DFT results

| compound | symmetry | theory | remark | formation enthalpy [eV per atom] | measured |
|---|---|---|---|---|---|
| TaNb2C3 | P-6m2 | HSE06 | doubtful: it includes the strain energy of another functional's geometry | -0.2 | - |
| thallium gallium sulfide | I4/mcm, no. 140 | PBEsol+D3 | doubtful: it includes the strain energy of another functional's geometry | -0.6 | - |
| Sc4InN5 | Immm, no. 71 | rev-vdW-DF2 | doubtful: it includes the strain energy of another functional's geometry | -1.6 | - |
| ScRh3 | P6_3/mmc, no. 194 | LDA | - | -0.6 | ScRh3 (Pm-3m): formation enthalpy -207 kJ/mol, or -0.536 eV per atom (give or take 0.015, by direct synthesis calorimetry) |
| barium monoaluminate | P6_322, no. 182 | MS2 | - | -3.3 | BaAl2O4 (P63): formation enthalpy -2326 kJ/mol |
| Fe2RuCo3Ga6 | C2/m, no. 12 | SOGGA11 | - | -0.2 | - |
| ScCu4In | F-43m | LDA | - | -0.3 | - |
| B3Sb2P | Cmc2_1, no. 36 | HSE06 | doubtful: it includes the strain energy of another functional's geometry | 0.1 | - |
| In6AsSb5 | P3m1, no. 156 | r²SCAN | - | -0.3 | - |
| InAl4P4N | R3m, no. 160 | PBEsol | - | -0.4 | - |
| Pb3Si5Ge8 | R3m | PET-OMAD-S (machine-learned potential) | - | 0.2 | - |
| ZrZn2Ga | Fm-3m | r²SCAN | - | 0.0 | - |
| Nb2MoPd | P4/mmm | vdW-DF3-opt1 | - | -0.2 | - |
| Pd4Au3Al | I4/mmm | TM | - | -0.3 | - |
| Zr3IrRhNiAl3 | P-6, no. 174 | TPSS | - | -0.8 | - |
| 1T-titanium(IV) selenide | - | RPA@r2SCAN | - | -1.2 | - |